DFT results

Sn$_2$PbSi$_5$ (tin lead silicide) (P$\bar{4}$2m), under uniaxial strain of -2.25% in the [001] direction
functional: r²SCAN
volume: 25.6 Å³/atom

AlAsO$_4$ (Cmmm)
functional: AFQMC
cohesive energy: 5.181 eV/atom

Ga$_3$CuSb$_2$Te$_2$ (P$\bar{4}$m2)
functional: PET-OMAD-S (machine-learned potential)
shear modulus (Hill average): 24.58 GPa
Young's modulus (Hill average): 63.54 GPa
elastic constant C11: 89.25 GPa
elastic constant C12: 23.39 GPa
elastic constant C13: 40.76 GPa
elastic constant C33: 71.07 GPa

YTi$_2$N$_3$ (yttrium titanium nitride) (I4/mmm)
functional: PBEsol
elastic constant C33: 457.1 GPa
elastic constant C44: 145.9 GPa
Poisson's ratio (Hill average): 0.219
longitudinal speed of sound in a polycrystal: 8.705 km/s
transverse speed of sound in a polycrystal: 5.224 km/s
elastic Debye temperature: 773.3 K

MgS (F-43m)
functional: PBEsol
density: 2.074 g/cm³
mean distance to the nearest neighbour: 2.447 Å
lattice constant a: 5.652 Å
mean distance from the Mg site to its 4 nearest neighbours: 2.447 Å
experimental value: a = 5.62 Å (zincblende); MgS (cubic, Fm-3m): density = 2.68 g/cm³ (theoretical density)

intermetallic CaScCu$_2$Sn$_2$ (P$\bar{3}$m1)
functional: HSE06
remark: without LO-TO splitting
highest zone-center phonon: 225 cm-1

Zn$_3$HgS$_2$Te$_2$ (R3m)
functional: PBEsol
remark: without LO-TO splitting
highest zone-center phonon: 320 cm-1

TlSbBr$_6$ (C2/m)
functional: PBEsol
electron effective mass: 0.64 m_e

AlScZnSe$_3$Te (P1)
functional: PBEsol
hole mass (harmonic mean over directions): 0.911 m_e
shear modulus (Hill average): 12.56 GPa
Young's modulus (Hill average): 33.27 GPa
Poisson's ratio (Hill average): 0.325
longitudinal speed of sound in a polycrystal: 3.295 km/s

Li$_2$CdSnBr$_6$ (lithium cadmium tin bromide) (R3), (10$\bar{1}$0) plane strained biaxially by +0.75%
functional: PBEsol
energy relative to the unstrained cell: 0.353 meV/atom
mean in-plane stress, positive in tension: 0.281 GPa

intermetallic MgAu$_2$ZnAl (P3m1)
functional: HSE06
volume: 18.2 Å³/atom

Ge$_5$HfN$_8$ (R$\bar{3}$m)
functional: PET-MAD-S 1.6 (machine-learned potential)
shear modulus (Hill average): 151.3 GPa
Young's modulus (Hill average): 371.4 GPa
elastic constant C11: 463.3 GPa
elastic constant C12: 131.2 GPa
elastic constant C13: 103.6 GPa
elastic constant C33: 440.5 GPa

Zn2Cd2SSe2Te (P1)
functional: TPSSh
remark: doubtful: it includes the strain energy of another functional's geometry
energy of mixing from Zn4SSe2Te and Cd4SSe2Te in the I-4 structure: 3.956 meV/atom

B11 AuTi, under uniaxial strain of +0.8% in the [001] direction
functional: r²SCAN
lattice constant a: 3.316 Å
lattice constant c: 6.136 Å
density: 12.05 g/cm³
mean distance to the nearest neighbour: 2.719 Å
shortest distance from Ti to its first shell of neighbours: 2.719 Å
longest distance from Ti to its first shell of neighbours: 3.316 Å
experimental value: unstrained AuTi (TiCu type (B11), P4/nmm): a = 3.33 Å (room-temperature phase)

ZrNb3N4 (I4/mmm)
functional: PET-MAD-S 1.6 (machine-learned potential)
formation energy: -1.32 eV/atom

YMgNS (P4/mmm)
functional: PET-OMat-S+D3(BJ) (machine-learned potential)
bulk modulus: 109 GPa

SrAg$_2$GaGe (strontium silver gallium germanide) (Imm2)
functional: r²SCAN
lattice constant a: 4.259 Å
lattice constant b: 4.532 Å
lattice constant c: 11.30 Å
density: 6.787 g/cm³
mean distance to the nearest neighbour: 2.759 Å

LuNbO$_4$ (lutetium niobium oxide) (Pban)
functional: Hartree-Fock
volume: 12.1 Å³/atom

RhCu4 (C2/m)
functional: r²SCAN
computed band gap: 0.00 eV

intermetallic NbZn$_6$Sn (P4/mmm)
functional: r²SCAN
density of states within about 0.2 eV of the Fermi level: 0.380 states/eV per atom

Ba2TiPtO6 (Fm-3m)
functional: PET-OMAD-S (machine-learned potential)
volume: 12.7 Å³/atom

ScSrS$_2$Cl (C2/m)
functional: r²SCAN+SOC
hole mass (harmonic mean over directions): 0.801 m_e

intermetallic WPd$_3$ (P6$_3$/mmc)
functional: RPA@r²SCAN
formation energy: 0.01 eV/atom

CrB-type YSi (Cmcm), under uniaxial strain of +1.6% in the [100] direction
functional: r²SCAN
lowest optical phonon at the zone centre (negative if imaginary): 148.4 cm⁻¹

Ca4SeSF4 (Cmmm)
functional: r²SCAN+SOC
volume: 17.0 Å³/atom

InCdSbSe (R3m)
functional: r²SCAN
formation energy: -0.47 eV/atom

IrCuGa4 (P4/mmm)
functional: HSE06
lowest optical phonon at the zone centre (negative if imaginary): 83.53 cm⁻¹

Sn4Te3S2Se3 (Cm)
functional: rVV10
volume: 28.5 Å³/atom

Ag2Al2STeSe2 (C2, No. 5)
functional: HSE06
formation energy: -0.72 eV/atom

D019 Al$_3$Ti
functional: r²SCAN
transverse speed of sound in a polycrystal: 4.828 km/s
elastic Debye temperature: 636.6 K
experimental value: Al3Ti (I4/mmm): Debye temperature = 681 K (single crystal, 295 K, from elastic constants, ultrasonic velocities)

intermetallic CsSn$_4$Bi$_3$ (P4/mmm)
functional: AM05
formation energy: -0.09 eV/atom

paramontroseite VO2 (Pnma), +1% biaxial strain in the (001) plane
functional: optPBE-vdW
volume: 10.9 Å³/atom
experimental value: unstrained VO2 (Pnma): volume = 11.21 Å³/atom (diffraction)